Calculated properties

Within vdW-DF2, a two-dimensional crystal of Cr2IBr5 is found to have a calculated band gap of 1.57 eV. Within optB88-vdW, the (100) HfSnO4 surface (#65) (6.8 Å slab) is found to have a calculated band gap of 1.58 eV. the (110) zinc-blende BP surface (#216) (8.0 Å slab) was studied in GGA-PBE, where its calculated band gap equals 0.55 eV. Experimentally, bulk BP (F-43m) has a band gap of 2.2 eV (powder, optical spectroscopy). the (110) HfZrNbN3 surface (#107) (4.5 Å slab) was studied in PW91, where its calculated band gap equals 0.00 eV.